When Cs2AgBiBr6 double perovskite is calculated with RPBE, the maximum Gamma-point phonon wavenumber with the LO-TO correction is 147 cm^-1.
We ran HISS on monoclinic Cs2SnP2Se6 (P21/c) (structure relaxed with r2SCAN+rVV10) and found that its calculated E_g is 3.04 eV. When Cs2SnP2Se6 (P21/c) is measured, the band gap is 2.06 eV (monoclinic).
We ran BEEF-vdW on cubic CeRh3 (Pm-3m) and found that its formation energy from the elements is -0.63 eV atom⁻¹.
We ran B3LYP on orthorhombic SnS (Pnma) (remark: of the electrons alone, at long wavelengths) and found that its index of refraction (n) is 2.61 and its Δn is 0.326. Measurements on SnS (Pnma) find a refractive index of 3.6 (single crystal, doped, infrared reflectivity).
We ran HSE06 on triclinic Cs2In2(Te4O10)(TeO3)2 (P-1) and found that its calculated E_g is 4.43 eV.
We ran LDA on Mn3Sn (P63/mmc) and found that its bulk modulus is 190 GPa. Experimentally, it has a bulk modulus of 64.5 GPa (hexagonal kagome, antiferromagnetic, single crystal, 300 K, resonant ultrasound spectroscopy).
When spinel MnV2O4 is calculated with BLYP, the bulk modulus is 159 GPa.
We ran rVV10 on V2GeC (P63/mmc) (remark: without LO-TO splitting) and found that its highest optical phonon frequency at Γ is 656 cm^-1.
We ran r2SCAN+D4 on tetragonal CsAuBr3 perovskite (I4/mmm) and found that its cell parameter a is 7.739 Å and its unit-cell edge length c is 11.410 Å. In experiments on it, a = 7.787 Å (tetragonal distorted perovskite, single crystal, 298 K, single-crystal X-ray diffraction).
We ran r2SCAN on tetragonal GeO2 and found that its bulk modulus is 252 GPa. As measured, GeO2 (P42/mnm) has a bulk modulus of 258 GPa (rutile, K' fixed at 7).
We ran r2SCAN+D3 on half-Heusler MnPtSn (remark: D3 may have made this false) and found that its local spin moment on Mn is 4.05 Bohr magnetons. When it is measured, the ordered moment is 3.52 μB (cubic half-Heusler, for Mn, 2 K, powder neutron diffraction).
When monoclinic Ba2CuTeO6 (C2/m) is calculated with B3LYP (remark: it relaxed far from the starting structure; in its own antiferromagnetic order), the magnetization M is 0.00 μB/atom.
We ran rVV10 on C15 RbBi2 and found that its longitudinal acoustic velocity (v_L) is 2.43 km/s, its transverse sound speed c_T is 1.13 km/s and its θ_D is 112 K. Measurements on RbBi2 (Fd-3m) find a Debye temperature of 127 K (single crystal, calorimetric, low-temperature specific heat).
We ran revPBE+D3 on bcc Ba and found that its V/N is 60.8 Å3/atom. Experimentally, it has a volume of 63.44 Å³/atom (300 K, diffraction).
We ran PBEsol on B2 CsAu and found that its cell parameter a is 4.161 Å. Experimentally, it has a = 4.263 Å (X-ray diffraction).
We ran HSE06+D3 on Rb4Ge(P2S6)2 (C2/c) and found that its formation energy from the elements is -0.80 eV atom⁻¹.